Simulation summary

Q: What does r²SCAN+U+rVV10 give for gamma-FeO(OH) in Cmc2_1?
A: The density is 4.01 g/cm³ and the energy above competing phases is 31 meV/atom.
Experiment gives it a density of 3.961 g/cm³ (lepidocrocite, X-ray).

Q: What does r²SCAN give for the (10-11) face of HfPdAs in P-62m?
A: The work function is 3.9 eV.

Task: estimate the diffusion Monte Carlo on cohesion (with LDA's fixed nodes, against r²SCAN) result for K2CaI4 in Pbam.
Answer: correction by diffusion Monte Carlo to the cohesive energy 0.09 eV per atom

Task: estimate the r²SCAN+U result for Li4Y3VO8 in C2.
Answer: energy of formation -3.0 eV/atom

Task: estimate the HSE06 result for antifluorite Li2O.
Answer: calculated band gap 6.7 eV
Measurements on it find an optical gap of 6.6 eV (optical absorption).

Task: estimate the r²SCAN+D4 result for Si2H2S3 in P-42_1c.
Answer: bulk modulus 11 GPa

Q: What does r²SCAN give for Ti3S in Cmcm (spin polarisation off)?
A: The energy of formation is -0.9 eV/atom.

Task: estimate the r²SCAN+U result for SrAg2MnV2O8 in C2/c.
Answer: volume 13 Å³/atom
Measurements on it find a volume of 13.45 Å³/atom (diffraction).

Q: What does PBEsol+DMFT at 600 K, paramagnetic give for thortveitite-type Mn2P2O7?
A: The largest instantaneous local moment along one axis by DMFT is 4.89 μB, the paramagnet's largest lasting local moment along one axis by DMFT is 4.88 μB and the gap of the paramagnet by DMFT is 5.5 eV.

Q: What does r²SCAN give for ScNi5 in P6/mmm?
A: The volume is 12 Å³/atom.
When it is measured, the volume is 12.34 Å³/atom (diffraction).

Q: What does r²SCAN give for FeCo7 in Im-3m?
A: The energy of formation is -0.1 eV/atom.

Task: estimate the r²SCAN result for ErMnSi in Pnma.
Answer: bulk modulus 89 GPa